Compound & Space group & Case & Theory & Remark & Result & measured \\
\hline
RuIrMn2Y2Ge4 & #21 & - & HSE06 & - & net spin moment 0.69 Bohr magnetons per atom & - \\
BaVAsO6 & P312 & - & RPA@r²SCAN & - & formation energy per atom -2.29 eV atom⁻¹ & - \\
TiV2Si2C5 & P3m1 & on the lattice of TiNb2Si2C5 & LDA & - & density of states N(E) averaged over approximately EF ± 0.2 eV 0.538 states/eV per atom & - \\
ordered InAs0.2Sb0.8 & #119 & - & PET-MAD-S 1.6 (machine-learned potential) & without LO-TO splitting & highest-frequency Γ mode without LO–TO splitting 200 cm^-1 & - \\
Ga2TiMg & #123 & uniaxial [001] strain of +0.8% & PBEsol & - & density of states N(E) averaged over approximately EF ± 0.2 eV 0.372 states/eV per atom; mean Fermi speed 5.298 10⁵ m/s; ΔE vs. the undeformed cell 0.501 meV/atom; stress along the uniaxial loading direction (positive for tension) 1.206 GPa & - \\
SnHf2Sb3 & #115 & - & r²SCAN+SOC & - & average volume per atom 23.8 Å3/atom & - \\
InAl4PAs4 & R3m & - & GFN1-xTB (tight binding) & - & average volume per atom 22.5 Å3/atom & - \\
LaAl2GaN4 & Pmm2 & - & PBEsol & - & electron effective mass 0.35 m_0 & - \\
SnMgTe & #216 & - & LDA & - & formation energy per atom 0.08 eV atom⁻¹ & - \\
As2CuO4 & P4/ncc & - & PBEsol & not the ground state & minimum optical phonon frequency ω_min at the Γ point (imaginary modes negative) 42.00 cm^-1 & - \\
Al2TaTi3N2 & #156 & - & r2SCAN & - & density 6.373 g/cm3; average nearest-neighbour interatomic distance 2.273 Å; a-axis lattice constant 2.979 Å; lattice constant c 13.78 Å; ⟨d⟩ from the Ta site to its 3 NNs 2.175 Å & - \\
Ni2PtFe & #123 & - & HSE06 & - & minimum optical phonon frequency ω_min at the Γ point (imaginary modes negative) 155.4 cm^-1 & - \\
ScAl4Sb5 & I-4 & - & LDA & - & formation energy per atom -0.21 eV atom⁻¹ & - \\
alpha-SnSe & - & - & r²SCAN+rVV10 & - & calculated smallest direct gap 1.154 eV & smallest direct gap = 1.3 eV \\
AgLiMg2 & #225 & lattice fixed to that of Mg2PtAg & r²SCAN+rVV10 & - & density of states N(E) averaged over approximately EF ± 0.2 eV 0.303 states/eV per atom; mean Fermi speed 11.03 10⁵ m/s; orientationally averaged unscreened plasma frequency 7.945 eV; (ρλ)_avg over directions 9.102 10⁻¹⁶ Ω m² & - \\
PbCdSnTe3 & P3m1 & - & WC & - & calculated energy band gap 0.00 eV & - \\
SnNi3 & #194 & uniaxial [1-100] strain of +2.4% & r2SCAN & - & average volume per atom 12.7 Å3/atom & unstrained SnNi3 (P63/mmc): volume = 12.89 Å³/atom (diffraction) \\
AgW3 & #71 & - & LDA & doubtful: it includes the strain energy of another functional's geometry & formation energy per atom 0.54 eV atom⁻¹ & - \\
AlTe & #166 & biaxial ε∥ = +0.75%, (0001) plane & evGW0@r²SCAN & - & calculated energy band gap 1.79 eV & - \\
VGa & Cmcm & - & r2SCAN & - & density of states N(E) averaged over approximately EF ± 0.2 eV 0.503 states/eV per atom; mean Fermi speed 3.284 10⁵ m/s & - \\
In2ScN3 & #44 & - & PBEsol & without LO-TO splitting & highest-frequency Γ mode without LO–TO splitting 581 cm^-1 & - \\
IBrCl2 & #2 & P = 2 GPa & vdW-DF3-opt2 & - & calculated energy band gap 1.02 eV & - \\
RbBrCl2 & #166 & - & r2SCAN & - & Debye temperature from elastic constants 149.2 K & - \\
In2AuPtTi2 & #187 & - & LDA & - & average volume per atom 17.1 Å3/atom & - \\
SnK2F6 & #162 & - & r2SCAN & without LO-TO splitting & highest-frequency Γ mode without LO–TO splitting 568 cm^-1 & - \\
ordered Cd0.5Zn0.5PbBi2 & #82 & - & r2SCAN & - & average volume per atom 37.9 Å3/atom & - \\
Be4Si3CN8 & #5 & - & r2SCAN & - & formation energy per atom -1.04 eV atom⁻¹ & - \\
NiCu4 & I4/m & on the lattice of TiCu4 & HSE06 & - & density of states N(E) averaged over approximately EF ± 0.2 eV 0.306 states/eV per atom & - \\
BiF3 & Cmcm & - & MACE-MPA-0+D3(BJ) (machine-learned potential) & without LO-TO splitting & highest-frequency Γ mode without LO–TO splitting 426 cm^-1 & - \\
Tl2AgIrCl6 & P-3m1 & - & M06-HF & - & calculated smallest direct gap 9.436 eV & - \\
TaRh3 & P63/mmc & on the lattice of WRh3 & r2SCAN & - & density of states N(E) averaged over approximately EF ± 0.2 eV 0.625 states/eV per atom & - \\
IrLaCa & #107 & - & PBEsol & doubtful & density of states N(E) averaged over approximately EF ± 0.2 eV 0.659 states/eV per atom; mean Fermi speed 2.352 10⁵ m/s & - \\